Computed values

Within HSE06 hybrid DFT, CsCuF5 (Immm) is found to have a ΔHf of -1.60 eV/atom.

Within AM05, Zn3BN3 (P4/mmm) is found to have an average volume per atom of 10.3 Å³ per atom.

Within PET-OMat-S (machine-learned potential), LiTaIrAl (F-43m) (remark: without LO-TO splitting) is found to have a highest optical phonon frequency at Γ of 444 cm-1.

Sr2MgSe3 (P-3m1) was studied in DFT (PBEsol), where its average volume per atom equals 26.4 Å³ per atom.

NaAgYInI6 (R3) (-2% biaxial strain in the (0001) plane) was studied in r2SCAN meta-GGA, where its computed direct band gap equals 2.713 eV.

VYS4 (P-1, #2) (under 3 GPa pressure) was studied in r2SCAN+D3(BJ)-ATM+SOC, where its average volume per atom equals 22.1 Å³ per atom.

Within PBEsol+DMFT, 1T-TiSe2 (P-3m1, #164) (under uniaxial strain of +3.6% in the [11-20] direction) is found to have a computed bandgap energy of 0.00 eV. In experiments on unstrained TiSe2 (P-3m1), the band gap is 0.07 eV.

NiPtGeSi (Pmm2, #25) was studied in SOGGA, where its average volume per atom equals 13.5 Å³ per atom.

Within PET-OMAD-S (machine-learned potential), AlPd2Mg (Fm-3m, #225) is found to have an isotropic aggregate VP of 4.851 km/s, a transverse wave speed cT in a polycrystalline solid of 2.215 km/s and an elastic-constant Debye temperature TD of 303.7 K.

Within DFT (PBEsol), ordered Ba0.5Sr0.5F (R-3m, #166) (biaxially strained by +3% in the (0001) plane) (remark: without LO-TO splitting) is found to have a highest optical phonon frequency at Γ of 282 cm-1.

Within r2SCAN meta-GGA, Fr2AgGaF6 (Fm-3m) is found to have a ΔHf of -2.65 eV/atom.

Within PET-OMAD-S (machine-learned potential), AlRu2Mo (P4/mmm, #123) is found to have a bulk modulus B0 of 251 GPa.